Simulation summary

* β-Al0.25In0.5Ga1.25O3/β-Al1.25In0.5Ga0.25O3 heterojunction grown on β-Ga2O3(010): a dielectric-dependent hybrid+SOC CBO (second layer relative to the first layer) 0.718 eV, calculated band gap Eg of the first layer 4.58 eV, calculated band gap Eg of the second layer 5.59 eV
* rock-salt LiF(100)/hexagonal MoSe2(0001) junction, lattice match 2: r²SCAN+rVV10 with HSE06 band edges VBO (film relative to the substrate) -4.20 eV, CBO (film relative to the substrate) 6.24 eV
* tetragonal ZnF2(100)/orthorhombic InI(010): r²SCAN+rVV10 work of separation W_sep 0.208 J/m2, shortest nearest-neighbour distance across the interface 2.76 Å, interface dipole barrier 0.137 eV
* Fm-3m Ag(100) on Pbcn MgTe2O5(010): r²SCAN+rVV10 with HSE06 band edges (remark: this method failed a lab check: a barrier's change between two metals on one substrate) φBn 1.00 eV, φBp 2.27 eV
* orthorhombic YF3(010)/cubic ZnSe2(110): r²SCAN+rVV10 work of separation W_sep 0.300 J/m2, shortest nearest-neighbour distance across the interface 2.64 Å, interface dipole barrier 0.381 eV
* Fm-3m Ag(100) on Fm-3m CsF(100): r²SCAN+rVV10 (remark: this method failed a lab check: work of separation) work of separation W_sep 0.324 J/m2
* cubic LaS(100) contact on rock-salt MgO(100), lattice match 2: r²SCAN+rVV10 with HSE06 band edges (remark: this method failed a lab check: a barrier's change between two metals on one substrate) φBn 2.23 eV, φBp 4.47 eV
* cubic TiN(100)/orthorhombic YAlO3(001): r²SCAN+rVV10 shortest nearest-neighbour distance across the interface 2.02 Å, interface dipole barrier -0.223 eV
* Co (Fm-3m): r2SCAN total magnetic moment per atom 1.84 μB/atom [observed: saturation moment per atom = 1.75 μB (fcc)]
* cubic MgAu(100) contact on orthorhombic LaOS(111): r²SCAN+rVV10 with HSE06 band edges (remark: this method failed a lab check: a barrier's change between two metals on one substrate) φBn 1.04 eV, φBp 1.48 eV
* perovskite CoSrO3: r2SCAN average volume per atom 11.0 Å³ per atom [observed: volume = 11.23 Å³/atom (diffraction)]
* cubic Nb3Ge(110) contact on rhombohedral Sr3P2O8(01-12): r²SCAN+rVV10 with HSE06 band edges (remark: this method failed a lab check: a barrier's change between two metals on one substrate) φBn 2.61 eV, φBp 4.93 eV
* rhombohedral PrAlO3(11-20)/trigonal Te(10-10): r²SCAN+rVV10 work of separation W_sep 0.373 J/m2, shortest nearest-neighbour distance across the interface 2.99 Å, interface dipole barrier 0.346 eV
* GaAs/In0.5Al0.5P on GaAs(001): HSE06+SOC CBO (second layer relative to the first layer) 0.136 eV, VBO (first layer relative to the second layer) 0.759 eV, calculated band gap Eg of the first layer 1.30 eV, calculated band gap Eg of the second layer 2.20 eV [observed: the interface of GaAs with In0.5Al0.5P: conduction band offset = 0.31 eV (In0.5Al0.5P's edge is the higher), valence band offset = 0.62 eV (GaAs's edge is the higher)]
* SnSe monolayer supported on Bi(01-12): r²SCAN+rVV10 work of separation without relaxation 0.449 J/m2, interlayer spacing at the contact 3.25 Å, WF of the contact 4.04 eV, vacuum level shift on adding the 2D layer 0.108 eV
* V(110) in contact with YOF(0001) (rhombohedral oxyfluoride type): r²SCAN+rVV10 metal–substrate distance 2.21 Å